First-principles data

rock-salt SrO (Fm-3m) / GW (G0W0@PBE) / calculated Eg 5.08 eV [measured: band gap 5.8 eV]
Li3Fe2F7 (C2/c) / PBE+U / formation energy from the elements -2.86 eV per atom
Li2NbOsO6 (R3), ε_biax = +2.4% in the (0001) plane / LDA / V/N 10.3 Å³ per atom
Cr4ZnGeC2 (P-6m2) / TPSS / D(E) averaged from about 0.2 eV below to about 0.2 eV above EF 0.797 states/eV per atom
AuInCl4 (C2/m), at 0.5 GPa / GW (G0W0@PBE) / calculated lowest direct bandgap 2.488 eV
ilmenite-type MnGeO3 (R-3), -1.2% uniaxial strain along [0001] / revTPSS / maximum spin magnetic moment on a single atom 4.389 μB [measured: unstrained MnGeO3 (R-3): ordered moment 4.6 μB (for Mn, 4.2 K, time-of-flight neutron powder diffraction)]
In4TeS3, sheet, +3% biaxial strain in its plane / PW91 / calculated Eg 1.61 eV
WMoRuB2 (Cmmm) / SevenNet-l3i5 (machine-learned potential) / VRH shear modulus G 98.65 GPa / E_Hill 269.9 GPa